Computed values

LiFeF4 (space group P21212)
functional: r2SCAN+U
atomic volume: 10.9 Å3/atom

B2 Co1 O6 Sn1 (space group R-3)
functional: PBE
maximum local magnetic moment: 2.54 μ_B
magnetisation μ0M: 0.00 T
lowest energy among non-FM spin configurations, referenced to FM: -1 meV per magnetic atom
measured: saturation moment per atom = 0.213 μB (powder, in a saturating field, 1.8 K, saturation magnetization in fields up to 14 T)

Al1 Pt2 Y1 (space group R-3m)
functional: PBE
density ρ: 11.57 g/cm^3
energy relative to the most stable decomposition products: -5 meV atom⁻¹
cohesive energy: 5.85 eV per atom
density of states at the Fermi level: 0.33 per eV per atom

F6 Fe1 Tc1 (space group R-3)
functional: r2SCAN
formation energy per atom: -2.45 eV per atom

Eu2SiS4 (space group P21)
functional: PBE
density ρ: 4.52 g/cm^3
energy relative to the most stable decomposition products: -4 meV atom⁻¹
cohesive energy: 4.50 eV per atom
measured: Eu2SiS4 (monoclinic, P21/m): density = 4.561 g/cm³ (single crystal, calculated from X-ray cell)

tetragonal perovskite bismuth cobaltite, double counting: following, kelvin: 600
functional: PBEsol+DMFT at 600 K
share of the density of states projected onto magnetic ions at the poorer edge of that gap: 0.0 %

Mn1 Rh2 Si1 (space group Fm-3m), transition: Curie
functional: PBE linear response
Weiss temperature from linear-response exchange parameters: 479 K
linear-response magnon bandwidth W: 63 meV
spin-wave stiffness D from linear response: 219 meV Å²

KCuSe (space group P63/mmc)
functional: r2SCAN+rVV10
density ρ: 4.27 g/cm^3
cohesive energy: 3.39 eV per atom

Al1 F5 K1 Li1 (space group Cmcm)
functional: PBE
atomic volume: 12.0 Å3/atom

TiRh3 (space group Pm-3m)
functional: r2SCAN
formation energy per atom: -0.67 eV per atom

Pt3 Si1 Y2 (space group P21/m), pair: Pt Si
functional: PET-MAD, in a cluster expansion on structures that the potential relaxed and DFT didn't
cluster-expansion ordering energy based on a machine-learned interatomic potential: 58 meV atom⁻¹

Ba2Fe2O5 (space group Pmma)
functional: r2SCAN
density ρ: 5.88 g/cm^3
cohesive energy: 5.38 eV per atom

Cs6 I2 Pt1 Se1 (space group P4/nmm)
functional: HSE06
computed smallest direct band-gap energy Eg,dir: 2.57 eV

Ba1 Sn2 (space group P21/m), no spin
functional: PBE
density ρ: 5.34 g/cm^3
cohesive energy: 3.24 eV per atom

Au1 Na1 Te1 (space group R-3c)
functional: r2SCAN+rVV10
formation energy per atom: -0.51 eV per atom

Ag1 Au1 La1 (space group P-62m)
functional: r2SCAN
shear modulus of elasticity: 23 GPa
Young's modulus: 64 GPa

F6 Fe1 K1 Ni1 (space group P4mm)
functional: r2SCAN+U
atomic volume: 13.8 Å3/atom

Nb1 S4 Ti1 (space group C2/m)
functional: r2SCAN+rVV10
magnetic moment: 0.00 μB/atom

Br6 Pb1 Rb2 (space group Fm-3m)
functional: PBE
formation energy per atom: -1.08 eV per atom

orthorhombic ruthenium diboride
functional: r2SCAN+rVV10
formation energy per atom: -0.31 eV per atom

ordered Rb0.4Na0.6N3 (space group P-1)
functional: PBEsol
density ρ: 2.17 g/cm^3

Ba2 Cu1 O4 Pd1 (space group P21/m)
functional: r2SCAN
atomic volume: 16.9 Å3/atom

MgCoNi (space group Cmcm)
functional: r2SCAN
formation energy per atom: -0.06 eV per atom

Fe2RhSi (space group F-43m), double counting: fixed, kelvin: 1200
functional: PBEsol+DMFT at 1200 K with a fixed double counting
magnetic-ion share of the DMFT DOS at the gap edge where that share is smaller (0 if gapless or if a wide band sets the gap): 0.0 %

Be1 Co1 Si1 (space group Imm2)
functional: r2SCAN
magnetic moment: 0.00 μB/atom

Mn2 Pt3 Sb3 Ta1 (space group Imm2)
functional: r2SCAN
computed energy gap: 0.36 eV

CuTe (copper monotelluride) (space group P42/mnm)
functional: r2SCAN+rVV10
computed energy gap: 0.00 eV

Cu2 Ga1 Se4 Tl1 (space group I-42m)
functional: HSE06 with spin-orbit coupling
computed energy gap: 0.11 eV

Mn1 Ni4 Th1 (space group F-43m)
functional: r2SCAN
shear modulus of elasticity: 57 GPa
Young's modulus: 151 GPa

Ba1 Ga1 H1 Sn1 (space group P3m1)
functional: PBE
magnetic moment: 0.00 μB/atom

Ca4 Cl6 O1 (space group P63mc)
functional: r2SCAN+rVV10
formation energy per atom: -2.93 eV per atom

H6 La2 Ni1 (space group P21/m)
functional: HSE06
computed energy gap: 1.36 eV